First-principles data

formula & space group & system & theory & remark & result & expt. \\
\hline
zinc blende aluminium phosphide & - & - & r2SCAN+rVV10 & - & ωTO(Γ) 442 1/cm & zone-centre TO phonon = 54.6 meV, or 440 cm⁻¹ (300 K) \\
V2C (vanadium hemicarbide) & Pbcn, no. 60 & - & HSEsol & - & volume per atom 10.3 Å³ per atom & volume = 10.99 Å³/atom (diffraction) \\
LiNO3 & R-3c & - & revPBE & - & unit-cell parameter a 4.852 Å; cell parameter along the c axis 16.060 Å & a = 4.692, c = 15.22 Å \\
BaMnF4 (barium manganese tetrafluoride) & Cmc2_1, no. 36 & - & r2SCAN0 & - & Mn spin magnetic moment ms 4.24 μ_B & ordered moment = 4.8 μB (for Mn, neutron diffraction) \\
η-TiNi3 & P63/mmc & - & PBE0 & - & volume per atom 11.3 Å³ per atom & volume = 11.67 Å³/atom (diffraction) \\
zircon dysprosium orthovanadate & - & - & PBE+U & - & heat of formation -3.20 eV atom⁻¹ & - \\
tetragonal bismuthyl bromide & P4/nmm, no. 129 & - & r2SCAN0 & - & calculated VBM–CBM gap 4.11 eV & band gap = 2.79 eV (tetragonal layered BiOBr, powder, UV-visible diffuse reflectance) \\
Eu & Im-3m & - & BEEF-vdW & - & Eu spin magnetic moment ms 7.25 μ_B & Eu (bcc, Im-3m): ordered moment = 5.9 μB (for Eu, neutron diffraction) \\
hübnerite (manganese(II) tungstate) & - & - & r2SCAN0 & - & heat of formation -2.33 eV atom⁻¹ & formation enthalpy = -1305.8 kJ/mol (monoclinic, 298 K) \\
Cs2AgBiBr6 (CABB) & Fm-3m, no. 225 & - & PBE0 & - & volume per atom 37.1 Å³ per atom & - \\
rock salt lead(II) selenide & Fm-3m, no. 225 & - & r2SCANh & - & elastic stiffness constant C33 131 GPa; elastic stiffness constant C44 18.9 GPa; elastic stiffness constant C66 18.9 GPa & C44 = 15.53 GPa (cubic, single crystal, 298 K) \\
FeB-type lanthanum monosilicide & - & - & AM05 & - & volume per atom 24.7 Å³ per atom & volume = 25.16 Å³/atom (diffraction) \\
Lu5Sn3 & P6_3/mcm, no. 193 & - & r2SCAN+rVV10 & - & cohesion energy 4.94 eV atom⁻¹ & - \\
olivine lithium magnesium orthophosphate & - & - & HSE06+D3 & - & volume per atom 9.7 Å³ per atom & volume = 10.05 Å³/atom (diffraction) \\
Cu3SbSe4 & I-42m & - & rev-vdW-DF2 & - & volume per atom 23.0 Å³ per atom & volume = 22.59 Å³/atom (diffraction) \\
CsSnI3 (cesium tin triiodide) & Pnma, no. 62 & - & DFT-PBE & it relaxed far from the starting structure & volume per atom 48.6 Å³ per atom & volume = 43.59 Å³/atom (300 K, diffraction) \\
CaMgSi & Pnma & - & vdW-DF3-opt2 & - & volume per atom 22.4 Å³ per atom & volume = 22.93 Å³/atom (296 K, diffraction) \\
rhombohedral bismuth triselenide & - & - & r2SCAN+D4 & - & longitudinal sound velocity 2.74 km s⁻¹; speed of sound (shear) 1.59 km s⁻¹; Debye temperature 163 K & Debye temperature = 182 K (0 K) \\
tetragonal sodium tetrahydroborate & P4_2/nmc, no. 137 & - & RPBE & - & incompressibility 15 GPa & bulk modulus = 22.2 GPa (tetragonal) \\
wurtzite BeO & P63mc & - & vdW-DF2 & - & incompressibility 204 GPa & bulk modulus = 212 GPa (wurtzite, K' fixed at 4) \\
inverse spinel cobalt gallate & Imma, no. 74 & - & B3LYP & - & heat of formation -1.87 eV atom⁻¹ & - \\
PrFe4P12 & Im-3, no. 204 & - & DFT-PBEsol & 4f moments left out & net magnetic moment μ 0.00 μB/atom & - \\
Zn2In2S5 & R3m, no. 160 & - & DFT-HSE06 & - & calculated VBM–CBM gap 0.80 eV & band gap = 2.62 eV (IIIa, 300 K, direct, E perpendicular to c, reflection) \\
VMoO5 (vanadyl molybdate) & P4/n, no. 85 & on the r2SCAN+U+rVV10 structure & G0W0 from HSE06 with spin-orbit coupling & - & calculated VBM–CBM gap 3.62 eV & optical gap = 0.9 eV (direct allowed extrapolation, lower of two edges, photoacoustic spectroscopy) \\